{"formula": "ScInAl₂N₄", "sg": "P3m1", "case": "at 4.5 gigapascals", "xc": "r2SCAN meta-GGA", "remark": "without LO-TO splitting", "highest zone-center phonon [cm-1]": 798}
{"formula": "SnGe3", "sg": "Cmcm", "xc": "DFT (PBE)", "remark": "without LO-TO splitting", "highest zone-center phonon [cm-1]": 252}
{"formula": "rutile SnO₂", "xc": "DFT (PBEsol)", "remark": "doubtful: it includes the strain energy of another functional's geometry", "formation energy [eV/atom]": -1.8, "measured": "formation enthalpy -138.8 kcal/mol (rutile)"}
{"formula": "BaCaTi₂O₆", "sg": "P4/mmm", "xc": "SCAN", "theoretical band gap [eV]": 2.2}
{"formula": "Ru₃NiRh₂Al₆", "sg": "Cmmm", "xc": "DFT (PBEsol)", "volume [Å³/atom]": 13}
{"formula": "TaW₂Mo₃", "sg": "Pm", "xc": "DFT (PBEsol)", "lattice constant a [Å]": 2.743, "lattice constant b [Å]": 4.463, "lattice constant c [Å]": 7.746, "density [g/cm³]": 14.65, "mean distance to the nearest neighbour [Å]": 2.707, "β of the conventional cell [°]": 90.14}
{"formula": "PbGe₄Se₃Te₂", "sg": "R3m", "case": "+2.4% (0001) biaxial strain", "xc": "SevenNet-0 (machine-learned potential)", "volume [Å³/atom]": 28}
{"formula": "MgSiAs₂", "sg": "Pna2₁", "xc": "DFT (PBEsol)", "hole mass (harmonic mean over directions) [m_e]": 0.285}
{"formula": "In₂SeS", "case": "2D form", "xc": "DFT (PBEsol)", "theoretical band gap [eV]": 1.7}
{"formula": "Sn₂GeSe₆", "sg": "P3̄1m", "xc": "PBE+D3(BJ)", "remark": "without LO-TO splitting", "highest zone-center phonon [cm-1]": 256}
{"formula": "alpha-cristobalite SiO₂", "case": "under uniaxial strain of +2% in the [001] direction, other dimensions fixed", "xc": "non-SCC DFTB (tight binding)", "remark": "without LO-TO splitting", "highest zone-center phonon [cm-1]": 1186, "measured": "unstrained SiO2 (P41212): highest zone-centre phonon 1196 cm⁻¹ (powder, infrared spectroscopy)"}
{"formula": "InTe", "sg": "Fm3̄m", "xc": "r2SCAN+D3(BJ)", "remark": "without LO-TO splitting", "highest zone-center phonon [cm-1]": 89}
{"formula": "β-Li₃N", "sg": "P6₃/mmc", "case": "+2.25% (101̄0) biaxial strain", "xc": "DFT-LDA", "volume [Å³/atom]": 8, "measured": "unstrained Li3N (P6/mmm): volume 11.36 Å³/atom (diffraction)"}
{"formula": "InPS4", "sg": "I-4", "case": "-0.75% biaxial strain in the (100) plane", "xc": "r2SCAN meta-GGA", "volume [Å³/atom]": 25, "measured": "unstrained InPS4 (I-4): volume 23.87 Å³/atom (diffraction)"}
{"formula": "HfSO₅", "sg": "Pnma", "xc": "DFT (PBE)", "electron effective mass [m_e]": 0.93}
{"formula": "Na₂ZnS₂", "sg": "Ibam", "xc": "r2SCAN meta-GGA", "electron effective mass [m_e]": 0.27}
{"formula": "CaAgGaSb₂", "sg": "P3m1", "xc": "SevenNet-0 (machine-learned potential)", "volume [Å³/atom]": 28}
{"formula": "PdHfO3", "sg": "R-3", "xc": "HSE06 hybrid DFT", "theoretical band gap [eV]": 0.0}
{"formula": "Sn₅SSe₂Te₂", "sg": "Imm2", "case": "+1% (100) biaxial strain", "xc": "DFT (PBEsol)", "lattice constant a [Å]": 4.232, "lattice constant b [Å]": 6.135, "lattice constant c [Å]": 21.58, "density [g/cm³]": 6.156, "mean distance to the nearest neighbour [Å]": 2.954, "shortest distance from S to its first shell of neighbours [Å]": 2.856}
{"formula": "galena (PbS)", "sg": "Fm-3m", "case": "+1% biaxial strain in the (001) plane", "xc": "DFT-LDA", "volume [Å³/atom]": 25, "measured": "unstrained PbS (Fm-3m): volume 25.98 Å³/atom (200 K, diffraction)"}
{"formula": "Hf2TaS3Te3", "sg": "Cm", "xc": "vdW-DF", "volume [Å³/atom]": 28}
{"formula": "Cd₅SeTe₄", "sg": "I4̄", "xc": "DFT (PBEsol)", "electron effective mass [m_e]": 0.05}
{"formula": "SbGa₂P₂As", "sg": "Imm2", "xc": "DFT (PBE)", "density [g/cm³]": 4.626, "mean distance to the nearest neighbour [Å]": 2.471, "lattice constant a [Å]": 3.919, "lattice constant b [Å]": 14.11, "lattice constant c [Å]": 5.169, "mean distance from the Sb site to its 4 nearest neighbours [Å]": 2.730}
{"formula": "CuAlSSe", "sg": "R3m", "xc": "DFT (PBE)", "lowest optical phonon at the zone centre (negative if imaginary) [cm⁻¹]": 55.20}